## Y2MgGeO6 (R-3, rhombohedral), neutral V(Mg), 40-site supercell
LDA results
net spin moment of the cell: 2 μB
largest spin moment on one atom: 0.150 μB

## GaCo2Fe (P4/mmm, tetragonal)
PBEsol+DMFT results
largest lasting moment of a d shell in the paramagnet: 2.466 μB
largest instantaneous moment of a d shell: 2.697 μB

## Pt3Ti3GeSi2 (Imm2, orthorhombic), vanadium at the Ti position (site 1 of 2), 1-in-12 replacement
r²SCAN+rVV10 results
net spin moment of the cell: 1 μB
largest spin moment on one atom: 1.222 μB

## Ca2LaY (P4mm), (110) surface, 7.9 Å film
HSE12s+SOC results
remark: doubtful: it includes the strain energy of another functional's geometry
surface energy: 0.62 J/m2

## AuUCsTe3 (Cmcm, orthorhombic)
PBEsol results
volume: 33.9 Å³/atom

## SnAg2S2Te(100) surface (Cmc21, orthorhombic), d_slab = 12.3 Å
GAM results
ionization potential: 5.40 eV

## ZrSe2 (R-3m), sheet, 3 layers
N12-SX results
electron affinity: 4.95 eV
measured: ZrSe2 (P-3m1): electron affinity = 5.02 eV ((001) face, photoemission threshold minus known band gap)

## TaHfSeTe3 (Pm, monoclinic)
BEEF-vdW results
computed band gap: 0.00 eV